Task: estimate the PET-OMAD-S (machine-learned potential) result for zinc-blende SiGe (#216).
Answer: Voigt–Reuss–Hill shear modulus 46.46 GPa, E_VRH 115.9 GPa, highest Γ-point phonon frequency of the simulation cell 402.7 cm^-1, enthalpy of mixing ΔH_mix with respect to pure Fd-3m germanium and Fd-3m silicon 11.05 meV per atom, Poisson's ratio (Hill) 0.248 and polycrystalline P-wave velocity 5.928 km/s

Q: What does PBEsol give for Mg2Si (#225) (+1.6% uniaxial deformation along [111])?
A: The Voigt–Reuss–Hill shear modulus is 43.24 GPa, the E_VRH is 102.2 GPa, the strain-induced change in total energy is 1.735 meV per atom, the uniaxial stress (tension positive) is 1.649 GPa, the Poisson's ratio (Hill) is 0.182 and the polycrystalline P-wave velocity is 7.470 km/s.
Experiment gives unstrained Mg2Si (Fm-3m) a shear modulus of 47.6 GPa (single crystal, isotropic average of measured single-crystal elastic constants) and a Poisson's ratio of 0.18. Experiment gives unstrained Mg2Si (antifluorite, Fm-3m) a Young's modulus of 120 GPa.

Task: estimate the r2SCAN result for TiMoC (P3m1) (remark: doubtful: the cell is unstable against strain in DFT).
Answer: Voigt–Reuss–Hill shear modulus 66.66 GPa, E_VRH 182.5 GPa, C11 419.1 GPa, C12 165.7 GPa, C13 118.4 GPa and C33 438.9 GPa

Task: estimate the LDA result for NaInO2 (R-3m).
Answer: Voigt–Reuss–Hill shear modulus 64.08 GPa, E_VRH 160.9 GPa, C11 243.3 GPa, C12 83.15 GPa and C13 53.16 GPa

Task: estimate the PET-OMAD-S (machine-learned potential) result for AlBN2 (#115).
Answer: Voigt–Reuss–Hill shear modulus 165.6 GPa, E_VRH 410.1 GPa, C11 538.5 GPa, C12 52.70 GPa, C13 168.9 GPa and C33 495.8 GPa

Q: What does PBEsol give for cubic SnTe?
A: The Voigt–Reuss–Hill shear modulus is 31.56 GPa, the E_VRH is 77.55 GPa, the C11 is 139.7 GPa, the C12 is 1.53 GPa, the C44 is 17.53 GPa and the highest Γ-point phonon frequency of the simulation cell is 85.05 cm^-1.
In experiments on it, the shear modulus is 19.7 GPa (ultrasonic pulse echo), the Young's modulus is 51.2 GPa (ultrasonic pulse echo), the C11 is 109.3 GPa (cubic, 293 K), the C12 is 7.5 GPa (298 K) and the C44 is 9.7 GPa (single crystal).

Task: estimate the EAM (force field) result for TaTiMo (#156).
Answer: Voigt–Reuss–Hill shear modulus 70.40 GPa, E_VRH 185.6 GPa, C11 276.9 GPa, C12 117.5 GPa, C13 108.4 GPa and C33 309.6 GPa

Q: What does PBEsol give for matlockite-type PbFBr?
A: The Voigt–Reuss–Hill shear modulus is 18.84 GPa, the E_VRH is 49.88 GPa, the C11 is 80.38 GPa, the C12 is 43.71 GPa and the C13 is 38.82 GPa.

Task: estimate the PET-OMAD-S (machine-learned potential) result for ZnSe (under 1 GPa).
Answer: Voigt–Reuss–Hill shear modulus 27.74 GPa, E_VRH 73.12 GPa, C11 89.43 GPa, C12 55.62 GPa, C44 38.67 GPa and Poisson's ratio (Hill) 0.318
In the lab, ZnSe (F-43m) at ambient pressure shows a shear modulus of 29.1 GPa, a Young's modulus of 70.3 GPa (polycrystal, CVD material), a C12 of 50.6 GPa (298 K) and a C44 of 44.05 GPa (single crystal). In the lab, ZnSe (sphalerite, F-43m) at ambient pressure shows a Poisson's ratio of 0.28 (CVD material). In the lab, ZnSe (zinc blende, F-43m) at ambient pressure shows a C11 of 87.2 GPa.

Task: estimate the PET-OMAD-S (machine-learned potential) result for L12 Pd3Ti.
Answer: Voigt–Reuss–Hill shear modulus 96.68 GPa, E_VRH 247.7 GPa, C11 285.6 GPa, C12 140.2 GPa, C44 117.0 GPa and Poisson's ratio (Hill) 0.281

Q: What does PET-OMAD-S (machine-learned potential) give for ScAu2 (I4/mmm)?
A: The Voigt–Reuss–Hill shear modulus is 51.33 GPa, the E_VRH is 135.9 GPa, the C11 is 155.2 GPa, the C12 is 122.3 GPa, the C13 is 92.07 GPa and the C33 is 244.8 GPa.

Task: estimate the PBEsol result for Si (under 8 GPa).
Answer: Voigt–Reuss–Hill shear modulus 62.51 GPa, E_VRH 160.9 GPa, C11 188.0 GPa, C12 95.10 GPa and C44 76.28 GPa
Experiment gives Si (Fd-3m) at ambient pressure a shear modulus of 66.2 GPa, a Young's modulus of 162 GPa, a C12 of 63.93 GPa (298 K) and a C44 of 79.5 GPa (single crystal). Experiment gives Si (diamond, Fd-3m) at ambient pressure a C11 of 166 GPa (ultrasonic wave propagation).